Ba₄CaCo₂N₄ in No. 14; r2SCAN meta-GGA; shear modulus of elasticity: 19 GPa; Young's modulus (Y): 50 GPa
SbBO₃ in No. 167; r2SCAN meta-GGA; shear modulus of elasticity: 46 GPa; Young's modulus (Y): 123 GPa
L12 LaSn3 in Pm-3m; r²SCAN+rVV10; shear modulus of elasticity: 27 GPa; Young's modulus (Y): 71 GPa; vs experiment: Young's modulus = 64 GPa (nanoindentation)
TiAl4C4 in P-3m1; r2SCAN meta-GGA; shear modulus of elasticity: 126 GPa; Young's modulus (Y): 310 GPa
LiPd₂Cu₂ in No. 139; r2SCAN meta-GGA; shear modulus of elasticity: 39 GPa; Young's modulus (Y): 105 GPa
Ba₂C₆N in No. 164; r2SCAN meta-GGA; shear modulus of elasticity: 60 GPa; Young's modulus (Y): 153 GPa
Cu₈AlGe in No. 4; r2SCAN meta-GGA; shear modulus of elasticity: 57 GPa; Young's modulus (Y): 151 GPa
Nd₃Ni₂TaO₉ in No. 14; r²SCAN+U; shear modulus of elasticity: 75.6 GPa; Young's modulus (Y): 197 GPa
Zr₄S₅ in No. 12; r2SCAN meta-GGA; shear modulus of elasticity: 54 GPa; Young's modulus (Y): 135 GPa
Cs₂CuNbTe₄ in No. 29; r2SCAN meta-GGA; shear modulus of elasticity: 6 GPa; Young's modulus (Y): 16 GPa
calcium ferrite-type CaAl₂O₄; r2SCAN meta-GGA; shear modulus of elasticity: 137 GPa; Young's modulus (Y): 337 GPa
SrCd2Sb2 in P-3m1; r²SCAN+rVV10; shear modulus of elasticity: 21 GPa; Young's modulus (Y): 54 GPa
Co₂Pt in No. 63; r2SCAN meta-GGA; shear modulus of elasticity: 93 GPa; Young's modulus (Y): 246 GPa
NaInS2 in R-3m; r2SCAN meta-GGA; shear modulus of elasticity: 33 GPa; Young's modulus (Y): 82 GPa
Ga3AsSe2 in P3m1; r²SCAN+rVV10; shear modulus of elasticity: 24 GPa; Young's modulus (Y): 59 GPa
Ni₂(PO₄)F in No. 14; r2SCAN meta-GGA; shear modulus of elasticity: 46 GPa; Young's modulus (Y): 117 GPa
KMgBr₃ in No. 62; r²SCAN+rVV10; shear modulus of elasticity: 14 GPa; Young's modulus (Y): 35 GPa
Mg2TiN2 in P-3m1; r²SCAN+rVV10; shear modulus of elasticity: 73 GPa; Young's modulus (Y): 185 GPa
K₂Be₂Si₃O₉ in No. 14; r2SCAN meta-GGA; shear modulus of elasticity: 50 GPa; Young's modulus (Y): 124 GPa
Sc₂VC₂ in No. 164; r2SCAN meta-GGA; shear modulus of elasticity: 68 GPa; Young's modulus (Y): 173 GPa
PtGa₂V₂Te₇ in No. 156; r²SCAN+D4; shear modulus of elasticity: 20 GPa; Young's modulus (Y): 50 GPa
InGa₃BiSb₃ in No. 160; r2SCAN meta-GGA; shear modulus of elasticity: 28 GPa; Young's modulus (Y): 70 GPa
La₆Ni₆P₁₆S in No. 8; r2SCAN meta-GGA; shear modulus of elasticity: 63 GPa; Young's modulus (Y): 157 GPa
MgIn₂P₁₂N₂₂ in No. 6; r2SCAN meta-GGA; shear modulus of elasticity: 43 GPa; Young's modulus (Y): 111 GPa
Pb₅Bi₄Ge₂Te₁₃ in No. 2; r²SCAN+rVV10; shear modulus of elasticity: 22 GPa; Young's modulus (Y): 54 GPa
Pd₅Cu₂In₂ in No. 136; r2SCAN meta-GGA; shear modulus of elasticity: 47 GPa; Young's modulus (Y): 128 GPa
ZrN in No. 194; DFT (PBEsol); shear modulus of elasticity: 175 GPa; Young's modulus (Y): 431 GPa; vs experiment: ZrN (NaCl type, Fm-3m): shear modulus = 159 GPa; ZrN (fcc, Fm-3m): Young's modulus = 510 GPa
WTc in No. 131; r2SCAN meta-GGA; shear modulus of elasticity: 127 GPa; Young's modulus (Y): 337 GPa
Ca₃La₇Ce₃N₁₃ in No. 146; r2SCAN meta-GGA; shear modulus of elasticity: 52 GPa; Young's modulus (Y): 137 GPa
CaAg₄Al₈Si in No. 99; r2SCAN meta-GGA; shear modulus of elasticity: 36 GPa; Young's modulus (Y): 94 GPa
YCo2Ge in Pnma; r2SCAN meta-GGA; shear modulus of elasticity: 35 GPa; Young's modulus (Y): 94 GPa
Zn₃Ni₁₃O₁₆ in No. 223; r²SCAN+U; shear modulus of elasticity: 101 GPa; Young's modulus (Y): 261 GPa